Calculated properties

A15 Nb<sub>3</sub>Al
functional: rev-vdW-DF2
spin moment of niobium: 0.00 μ_B

SrGa<sub>2</sub>S<sub>4</sub> in Fddd
functional: vdW-DF3-opt2
computed E<sub>g</sub>^dir: 2.69 eV

NZP-type RbTi<sub>2</sub>(PO<sub>4</sub>)<sub>3</sub>
functional: DFT-HSE06
computed band gap: 4.47 eV

Heusler Ni<sub>2</sub>TaAl
functional: PET-OMat (a learned potential that was trained on PBE), at its own relaxed structure and not DFT's
mean atomic volume: 13.3 Å³/atom

NaCl-type YbP
functional: RPBE
spin moment of ytterbium: 0.00 μ_B
expt.: ordered moment = 0.79 μB (for Yb)

MnP-type CrAs
functional: HSE06+D3
effective isotropic shear modulus μ: 72.0 GPa
isotropic Young's modulus: 179 GPa
ν<sub>iso</sub>: 0.239
C<sub>11</sub>: 195 GPa
C<sub>12</sub>: 86.4 GPa
C<sub>13</sub>: 78.3 GPa

tetragonal YPO<sub>4</sub>
functional: r2SCANh
highest zone-center phonon frequency with LO-TO splitting: 1202 cm-1

CaMg2 in P63/mmc
functional: r2SCAN+D3
mean atomic volume: 27.6 Å³/atom
expt.: volume = 28.62 Å³/atom (diffraction)

A15 V<sub>3</sub>Ge
functional: rVV10
B<sub>0</sub>: 184 GPa
expt.: bulk modulus = 173 GPa (4.2 K)

monoclinic KYbW<sub>2</sub>O<sub>8</sub>
functional: DFT-r2SCAN
spin moment of ytterbium: 0.96 μ_B

MgAl<sub>2</sub>O<sub>4</sub> spinel
functional: rev-vdW-DF2
remark: without LO-TO splitting
top zone-centre optical mode: 744 cm-1
expt.: highest zone-centre phonon = 768 cm⁻¹ (cubic spinel, single crystal, confocal Raman)

cubic perovskite KMgF<sub>3</sub>
functional: B3LYP
remark: of the electrons alone, at long wavelengths
refractive index (RI): 1.41
Δn: 0.000
expt.: refractive index = 1.392 (at 589 nm)